DFT results

| Formula | Symmetry | Case | lab value | Functional | Remark | Result |
|---|---|---|---|---|---|---|
| RuGe | Pm-3m | Pd_Ru center, sublattice concentration 1/16 | - | PET-OMat-S (machine-learned potential) | - | substitution energy 0.38 eV |
| Zn2Al3(001) slab | Immm | 7.1 Å thick | - | optB88-vdW | - | work function 4.27 eV |
| Sc2Se2Te | - | V_Te^0 center in a sheet, periodic cell with 35 atoms | - | DFT (PBEsol) | doubtful | work function 5.09 eV |
| Hf2Ge | I4/mcm | - | - | DFT (PBE) | - | density of states within about 0.4 eV of the Fermi level 0.398 states/eV per atom |
| tetragonal sodium borohydride(001) slab | P42/nmc | 5.8 Å thick | - | HSE06 hybrid DFT | - | theoretical smallest direct gap 6.897 eV |
| Zr3TiN2 | Amm2 | neutral Zr vacancy (site 1 of 2), 24-atom cell | - | r2SCAN meta-GGA | - | density of states within about 0.4 eV of the Fermi level 0.573 states/eV per atom |
| TiNiSi2(100) slab | Pmn21 | 5.7 Å thick | - | DFT (PBEsol) | - | density of states within about 0.2 eV of the Fermi level 0.719 states/eV per atom |
| ScInN2(010) slab | Pmmn | 9.2 Å thick | - | WC | - | theoretical smallest direct gap 1.811 eV |
| Bi2SSeTe | R3m | - | - | optB88-vdW | - | theoretical smallest direct gap 0.208 eV |
| anatase-type ZrO2 | I41/amd | (001) surface, 8.0 Å film | bulk ZrO2 (monoclinic, P21/c): smallest direct gap 5.3 eV (electron energy loss spectroscopy) | HSE06@PBE | - | theoretical smallest direct gap 5.413 eV |
| Cu2WS2Se2 | Cmm2 | - | - | PBE+D3(BJ) | - | hole mass (harmonic mean over directions) 0.748 m_e; shear modulus (Hill average) 19.41 GPa; Young's modulus (Hill average) 47.78 GPa; Poisson's ratio (Hill average) 0.231 |
| LiO4I | I41/a | 2D sheet, 3 layers thick | - | PBE+D3(BJ) | - | mean distance to the nearest neighbour 1.836 Å; height between the outermost atoms 8.271 Å; mean spacing of the layers 3.064 Å |
| ZrTiSiGe(001) slab | P21/m | 13.6 Å thick | - | DFT (PBEsol) | - | surface energy 2.68 J/m2 |
| Fe2PtNi(110) slab | Pmmm | 4.2 Å thick | - | DFT (PBE) | - | net magnetic moment 1.81 μB/atom |
| rutile-type manganese(II) fluoride(001) slab | - | 8.3 Å thick | - | DFT (PBEsol) | not the ground state | ionization energy 4.24 eV |
| Al (aluminum) | R-3m | (10-11) facet, 17.5 Å thick | Al (phase not stated): work function 4.28 eV (electrode, literature value used for barrier calculation) | DFT (PBEsol) | - | work function 4.21 eV |
| Hf3Ge2 | P4/mbm | neutral Hf vacancy (6-fold site), 30-atom cell | - | r2SCAN meta-GGA | - | density of states within about 0.4 eV of the Fermi level 0.605 states/eV per atom |
| cubic gallium phosphide(110) slab | - | 11.7 Å thick | electron affinity 3.45 eV (single crystal, (110) face, cleaved surface, approximate preliminary value, photoemission) | DFT (PBE) | - | electron affinity 4.12 eV |
| Ga2CS | P3m1 | V_Ga^0 center (3-fold site), +2% biaxial strain in the (0001) plane of the ordered structure, 36-atom supercell | - | DFT (PBE) | - | theoretical widest gap near the Fermi level 0.213 eV; theoretical gap between filled and empty levels 0.000 eV |
| GeSi7(010) slab | Cmm2 | H-terminated 14.2 Å slab | - | DFT (PBEsol) | - | ionization energy 4.43 eV |
| claudetite (As2O3) | P21/c | sheet, 1 layer | bulk As2O3 (monoclinic, P21/c): band gap 4.0 eV | HSE06@PBE | - | theoretical band gap 5.48 eV |
| Pb4SiGe(101) slab | P4/mmm | 4.1 Å thick | - | DFT (PBE) | doubtful | work function 3.81 eV |
| InGaN2 | I-42d | - | In0.5Ga0.5N (alloy, wurtzite, P63mc): band gap 1.75 eV (film, 295 K, optical absorption) | PBE0@PBE | - | theoretical band gap 1.86 eV |
| Zr2CO | P4/mmm | - | - | LDA (VWN) | - | density of states within about 0.2 eV of the Fermi level 0.359 states/eV per atom; mean Fermi velocity 7.503 10⁵ m/s |